Simulation summary

[HSE06@PBE] zinc-blende AlAs (F-43m), +4.5% uniaxial strain along [001], other dimensions held (remark: doubtful: the step to a band edge, which was taken from another method's bands, may not hold here): calculated bandgap energy = 2.06 eV; vs experiment: unstrained AlAs (F-43m): band gap = 2.2 eV (0 K)
[rSCAN] orthorhombic Ti₃ZrSi₄ (#26), Pmc21 order with 40% unlike pairs: calculated bandgap energy = 0.00 eV
[HSE06] trigonal ZrHf₂Se₆ (#162), at 1.5 GPa: calculated bandgap energy = 0.57 eV
[PBEsol] Ta2O5 (Cmmm), +2% biaxial strain in the (100) plane, other dimensions held: calculated bandgap energy = 2.04 eV; vs experiment: unstrained Ta2O5 (phase not stated): band gap = 4.0 eV
[PBEsol] Ca2ZrSnO6 (Amm2): calculated bandgap energy = 3.24 eV
[GW (G0W0 from PBEsol)] hexagonal BN (#187): calculated bandgap energy = 5.94 eV; vs experiment: optical gap = 6.04 eV (deep-UV cryogenic micro-photoluminescence of the exciton)
[LDA] triclinic NbTaLi₈K₂O₁₀ (#1), -0.8% biaxial strain in the (010) plane: calculated bandgap energy = 4.16 eV
[PBEsol+D3(BJ)] trigonal Zn₄SSe₂Te (#156), +0.8% biaxial strain in the (0001) plane: calculated bandgap energy = 0.47 eV
[PBEsol] tetragonal Ti₃CaSr₂O₉ (#123), at 1.5 GPa: calculated bandgap energy = 1.84 eV
[PBE] trigonal ScGaY₂N₄ (#156), at 3 GPa: calculated bandgap energy = 0.94 eV
[HSE06@PBE] In₂S₃, 2D sheet: calculated bandgap energy = 1.82 eV
[HSE06@PBE] orthorhombic Zr₂PbBaO₆ (#25), +1% uniaxial strain along [010], other dimensions held: calculated bandgap energy = 4.89 eV